{"compound": "HfZrO₄", "space_group": "#115", "method": "PBE0", "calculated band gap [eV]": 6.68}
{"compound": "Ba₂LaCu₂TlO₇", "space_group": "#25", "method": "PBEsol", "calculated band gap [eV]": 0.00}
{"compound": "Ga5Al3Se8", "space_group": "P3m1", "method": "PBE+D3(BJ)", "calculated band gap [eV]": 1.01}
{"compound": "La₃YO₆", "space_group": "#156", "method": "revPBE", "calculated band gap [eV]": 3.99}
{"compound": "Cd₂SeTe", "space_group": "#156", "method": "HSEsol", "calculated band gap [eV]": 0.97}
{"compound": "BN", "space_group": "#187", "method": "HSE06@PBE", "calculated band gap [eV]": 5.68, "experiment": "optical gap 6.04 eV (deep-UV cryogenic micro-photoluminescence of the exciton)"}
{"compound": "W₃MoO₁₂", "space_group": "#123", "system": "(001) plane strained biaxially by -1%", "method": "PBEsol", "calculated band gap [eV]": 0.24}
{"compound": "YInSe2Cl2", "system": "sheet", "method": "PBE", "calculated band gap [eV]": 2.44}